{"formula": "TaTe6Zr2", "sg": "#12", "xc": "mBEEF", "remark": "doubtful: it includes the strain energy of another functional's geometry", "formation energy per atom [eV atom⁻¹]": -0.71}
{"formula": "Al2In3N3P2", "sg": "#8", "xc": "HSE", "computed direct gap E_g,dir [eV]": 0.506}
{"formula": "ZnSe (zinc selenide)", "sg": "#136", "case": "-1.5% biaxial strain in the (100) plane", "xc": "r²SCAN", "electron effective mass [m_e]": 0.14, "observed": "unstrained ZnSe (F-43m): electron mass = 0.13 m_e"}
{"formula": "Au7CuPd", "sg": "#163", "xc": "PET-OMAD-S (machine-learned potential)", "mean atomic volume [A^3/atom]": 16.1}
{"formula": "Co4Ga3W", "sg": "#123", "xc": "r²SCAN", "remark": "without LO-TO splitting", "highest optical phonon frequency at Γ [1/cm]": 273}
{"formula": "Cd2SnSe3S", "sg": "P1", "xc": "HSE", "computed band gap [eV]": 1.84}
{"formula": "InNiPd4", "sg": "#65", "case": "at 6 GPa", "xc": "GGA-PBEsol", "magnetic moment per atom [Bohr magnetons per atom]": 0.10}
{"formula": "C3H9ClSn", "sg": "P21/m", "case": "at 2 GPa", "xc": "LDA", "remark": "doubtful", "harmonic average of the effective mass of holes over crystal directions [m_e]": 2.293}